Calculations on NaLiSrGeS4 [I-4, No. 82] with DFT-PBEsol yield a ρ_calc of 3.049 g cm⁻³, an average nearest-neighbor distance ⟨d_NN⟩ of 2.416 Å, an a of 6.790 Å, a lattice constant c of 7.523 Å, a mean separation ⟨d⟩ between lithium and its 4 closest neighbors of 2.398 Å and a mean separation ⟨d⟩ between sodium and its 4 closest neighbors of 2.697 Å.
Calculations on Ge2SnSiO8 [P1] with LAK (remark: doubtful: it includes the strain energy of another functional's geometry) yield a formation enthalpy of -2.0 eV per atom.
With DFT-PBEsol, we obtain for a neutral Ba vacancy in barium calcium tungsten oxide (Ba2CaWO6) [I4/m, No. 87] (40-atom cell, from the pure elements) a defect formation energy of 8.7 eV.
Calculations on cesium cadmium tribromide (CsCdBr3) [P6_3/mmc, No. 194] with revPBE (remark: doubtful: it includes the strain energy of another functional's geometry) yield a formation enthalpy of -1.4 eV per atom. In the lab, it shows a formation enthalpy of -743 kJ/mol (powder, 298.1 K, solution calorimetry).
With DFT (LDA), we obtain for Ga2Al2N2AsP [P2] a ΔE_mix vs. P2221 GaAlNAs and P2221 GaAlNP of 5.124 meV atom⁻¹.
With DFT-PBE, we obtain for Ag [Fm-3m] a density of electronic states g(E) within roughly 0.4 eV on either side of the Fermi level of 0.291 states/eV per atom.
With DFT (LDA), we obtain for a freestanding sheet of 1T-hafnium(IV) selenide [P-3m1, No. 164] (2 layers) an ionization potential of 5.6 eV.
With DFT-PBEsol, we obtain for the Cd3MgZn2O6 (10-10) surface [P31m, No. 157] (15.2 Å film) a surface formation energy of 0.7 J/m2.
With DFT-PBEsol, we obtain for the MnFePdNi (110) surface [P4mm, No. 99] (3.8 Å film) a density of electronic states g(E) within roughly 0.2 eV on either side of the Fermi level of 0.905 states/eV per atom, a spin polarization near E_F of -49.07 % and a largest local spin magnetic moment μ_spin of 3.863 Bohr magnetons.
With PET-MAD-S 1.6 (machine-learned potential), we obtain for the (001) surface of LiNiO2 [I41/amd] (4.2 Å film) a surface formation energy of 1.6 J/m2.
Calculations on Mg substituting for In (next to 12 In) in AuAg4In3 [P-6m2, No. 187] (1 in 12) with r2SCAN+SOC (remark: doubtful: it includes the strain energy of another functional's geometry) yield a substitutional energy of -0.5 eV.
Calculations on Be2Br3Cl [Cm] with r2SCAN+D3(BJ) yield a volume per atom of 25 Å³/atom.
With DFT-HSE06, we obtain for the ordered ZnSe0.5Te0.5 (11-20) surface [R3m, No. 160] (8.3 Å film) a calculated electronic band gap of 2.7 eV. In experiments on bulk ZnSe0.5Te0.5 (alloy, F-43m), the band gap is 2.3 eV.
Calculations on the elemental bismuth-I (0001) surface (7.8 Å film) with DFT-PBEsol yield a surface formation energy of 0.3 J/m2. Experimentally, Bi (phase not stated) has a mean surface energy of 0.5 J/m² (513 K).
Calculations on the CoCu (11-20) surface [P-6m2, No. 187] (4.9 Å film) with DFT-PBEsol yield a density of electronic states g(E) within roughly 0.2 eV on either side of the Fermi level of 1.140 states/eV per atom, a spin polarization near E_F of -62.81 % and a largest local spin magnetic moment μ_spin of 1.837 Bohr magnetons.
With DFT (LDA), we obtain for a freestanding sheet of CdI2-type platinum(IV) selenide (4 layers) an energy of cleavage of 0.4 J/m2.
Calculations on the (001) facet of molybdenum(IV) oxide (MoO2) [Fd-3m, No. 227] (8.1 Å film) with BLYP yield a surface formation energy of -0.2 J/m2.
With HSEsol, we obtain for a (100)-oriented slab of Al3N2As (about 10 Å thick (on the ordered crystal's own axes), with Sb for the outermost As) an ionization potential of 5.6 eV.
Calculations on a freestanding sheet of HfZrTaSe6 with DFT-PBEsol yield an E_vac − E_F of 5.0 eV.
Calculations on Rb substituting for Ba in BaAl4 [Immm, No. 71] (under -3% of biaxial strain in the (100) plane, 20% Rb) with DFT-PBE yield an a of 4.443 Å, a length of lattice vector b of 4.663 Å, a lattice constant c of 10.99 Å, a ⟨d⟩ from the doped site to its 16 NNs of 3.521 Å and a relative change in volume per atom of -0.162 %.
Calculations on rock-salt HfC [Fm-3m] with DFT-PBEsol yield a formation enthalpy of -1.0 eV per atom. In the lab, it shows a formation enthalpy of -209.7 kJ/mol (fcc).
With revPBE, we obtain for the In3P2Sb (11-20) surface [P3m1, No. 156] (4.3 Å film) a calculated electronic band gap of 1.7 eV.
With DFT (LDA), we obtain for GeSi2 [P3m1, No. 156] a calculated largest energy gap near the Fermi level of 0.421 eV and a calculated occupied-unoccupied gap of 0.421 eV.
Calculations on the neutral Si self-interstitial in SnSi2 [P3m1, No. 156] (24-atom cell, Sn-rich) with DFT-r2SCAN (remark: doubtful: it includes the strain energy of another functional's geometry) yield a defect formation energy of 2.8 eV.